Computed values

When Gd3InN (Pm-3m, #221) is calculated with DFT-r2SCAN, the log moment slope with log volume is 0.11 and the hydrostatic bulk modulus is 85.5 GPa.
We ran DFT-r2SCAN on Pd3CuGa4 (R3, #146) and found that its unscreened plasma energy of free electrons is 4.94 eV, its least unscreened plasma energy over polarisations is 4.55 eV, its lowest plasmon is 17.09 eV, its sunlight absorbed by an opaque piece is 41 %, its daylight through a 10 nm film is 15 % and its width of hyperbolic range is 0.00 eV.
When LaH2Br (R-3m, #166) is calculated with r2SCAN + SOC, the valence spin splitting is 0.00 meV, the valence spin splitting coefficient α is 0.00 eV Å, the conduction spin splitting is 0.00 meV and the conduction spin splitting coefficient α is 0.00 eV Å.
When LaInSnGe (Pmmm, #47) is calculated with DFT-r2SCAN, the quadrupole coupling size (In) is 147 MHz, the highest NQR line (In) is 24.1 MHz, the field gradient Vzz (Sn) is 17.2 ×10²¹ V/m², the field gradient's asymmetry (Sn) is 0.43, the field gradient Vzz (Ge) is 14.4 ×10²¹ V/m² and the field gradient's asymmetry (Ge) is 0.27.
We ran r2SCAN+U on NiTa2O6 (Pbcn, #60) and found that its site moments (Ni) is 1.71 μB. When NiTa2O6 (P42/mnm) is measured, the ordered moment is 1.6 μB (for Ni, 1.5 K, neutron powder diffraction).
When Ti2Zn17 (R-3m) is calculated with DFT-r2SCAN, the field gradient Vzz (Ti) is 1.30 ×10²¹ V/m², the field gradient's asymmetry (Ti) is 0.00, the quadrupole coupling size (Ti) is 7.75 MHz and the highest NQR line (Ti) is 1.66 MHz.
We ran DFT-r2SCAN on RbNdBeF6 (P21/m, #11) (remark: 4f levels left out) and found that its energy above hull is 0.0 meV/atom and its density is 4.43 g/cm³.
When Ba6Sn7S20 (C2/c, #15) is calculated with r2SCAN+rVV10, the bulk modulus is 36 GPa.